First-principles data

At the DFT-PBEsol level, Mg2RuPtCu4 [I4/mmm] shows a lowest zone-center optical phonon frequency (negative if imaginary) of 46.49 cm-1.
At the DFT-PBEsol level, NbPtSi [P6_3mc] shows a C33 of 201.9 GPa, a C44 of 76.22 GPa, a direction-averaged Drude plasma frequency of 3.538 eV, a bare in-plane plasma frequency ωp,ab of 3.671 eV, an intraband plasma energy for polarisation parallel to the c axis of 3.256 eV and a ρ0λ averaged over transport directions of 13.76 10⁻¹⁶ Ω m².
At the DFT-HSE06 level, Mg4CoNiO6 [C2/m] shows a net spin moment of 0.4 μB/atom.
At the DFT (LDA) level, NbCoMo4 [Cmm2] ((001) biaxial strain, ε∥ = +2.4%, ε⊥ = 0) shows a near-Fermi-level density of states (DOS, window half-width ≈ 0.2 eV) of 0.814 states/eV per atom.
According to HISS+SOC, ordered Rb2Te0.5Se0.5 [P4/mmm] (remark: without LO-TO splitting) has a highest Γ-point phonon frequency of 98 cm-1.
At the PBE0+SOC level, Ba4SbTe2I [I4/mmm] shows a theoretical band gap of 1.7 eV.
At the DFT-HSE06 level, NaAlS2 [C2/c] shows a mean atomic volume of 23 Å³ per atom.
According to MACE-MPA-0 (machine-learned potential), double perovskite NaBa2O6I has a mean atomic volume of 15 Å³ per atom.
At the DFT-PBEsol level, LiCu2PSe4 [I-42m] shows a lowest zone-center optical phonon frequency (negative if imaginary) of 37.72 cm-1.
According to DFT-r2SCAN, MgPb2Sn2Se5 [Imm2] has a mean atomic volume of 27 Å³ per atom.
At the mBEEF level, LaCo2SiAs [I4mm] shows a net spin moment of 0.3 μB/atom.
According to DFT-PBEsol, ordered Zn0.5Hg0.5Se0.5Te0.5 [P3m1] (-3% equibiaxial strain in (001)) has a strain-induced change in total energy of 14.18 meV atom⁻¹ and a ⟨σ∥⟩ (tension positive) of -2.755 GPa.
Measurements on In3P2Sb (alloy, F-43m) find a highest zone-centre phonon of 295 cm⁻¹ (film, room-temperature Raman scattering). According to DFT-r2SCAN, In3P2Sb [I-4m2] (pressurized to 2 GPa) (remark: without LO-TO splitting) has a highest Γ-point phonon frequency of 317 cm-1.
According to OFR2, ordered In0.4Ga0.2Al0.4As [I-4m2] has a mean atomic volume of 25 Å³ per atom.
At the DFT-HSE06 level, Mo2CuNi [Pmm2] shows a theoretical band gap of 0.0 eV.
At the DFT-r2SCAN level, Zn3PI3 [Pm] shows a lowest zone-center optical phonon frequency (negative if imaginary) of 38.70 cm-1, an average high-frequency dielectric constant of 5.383 and a directionally averaged long-wavelength refractive index of 2.320.
According to rigid-ion Morse (force field), Sc2ZnSnO6 [R3] has a C44 of 83.47 GPa, a ν (Hill average) of 0.289, an isotropic aggregate VP of 7.344 km/s, a polycrystalline shear wave velocity of 4.000 km/s and a Debye characteristic temperature from elastic data of 588.6 K.
According to DFT-PBEsol, ordered Mg0.4Cd0.4Zn0.2Te [R3m] (strained +2.25% in shear between [0001] and [1-100]) (remark: doubtful) has an average high-frequency dielectric constant of 7.513 and a directionally averaged long-wavelength refractive index of 2.741.
At the r2SCAN+rVV10 level, ScCu4In [F-43m] shows a near-Fermi-level density of states (DOS, window half-width ≈ 0.2 eV) of 0.096 states/eV per atom.
At the DFT-HSE06 level, ordered Mg0.5Cd0.5Te0.5S0.5 [Cm] shows a formation energy per atom of -1.0 eV atom⁻¹.
At the PET-OMat-S (machine-learned potential) level, LaYO3 [P3m1] (-2.25% biaxial strain in the (0001) plane) shows a mean atomic volume of 15 Å³ per atom.
At the DFT-PBEsol level, YScO3 [P63/mmc] (remark: without LO-TO splitting) shows a highest Γ-point phonon frequency of 683 cm-1.
According to r2SCAN-L, ordered Hf0.5Ti0.5Ga [P4/mmm] has a mean atomic volume of 17 Å³ per atom.
At the DFT-r2SCAN level, BaMgTe2 [Cmcm] shows a mean atomic volume of 37 Å³ per atom.